PBE+D3(BJ) gives CdSnAs2 in P-4m2 a volume of 28.6 Å³/atom.
PBEsol predicts that TaVS5 in I4mm (at 4 GPa) has a volume of 28.7 Å³/atom.
PBE+D3(BJ) gives monoclinic indium(II) selenide (ε_biax = +0.75% in the (010) plane) a volume of 26.2 Å³/atom.
PBEsol predicts that PbSrSn2O6 in P-6m2 (at 3 GPa) has a volume of 14.5 Å³/atom.
PBE gives W2ReO9 in Cmmm, no. 65 a volume of 15.3 Å³/atom.
PBEsol gives HfSn2O6 in I4/mmm, no. 139 a volume of 10.9 Å³/atom.
MACE-MPA-0 (machine-learned potential) gives ordered Sn0.25Si0.75C in P-43m, no. 215 (-2.4% strain applied along the [111] axis) a volume of 11.6 Å³/atom.
PBE gives tungsten mononitride (WN) in P6_3/mmc, no. 194 a volume of 10.2 Å³/atom. As measured, WN (P-6m2) has a volume of 10.23 Å³/atom (diffraction).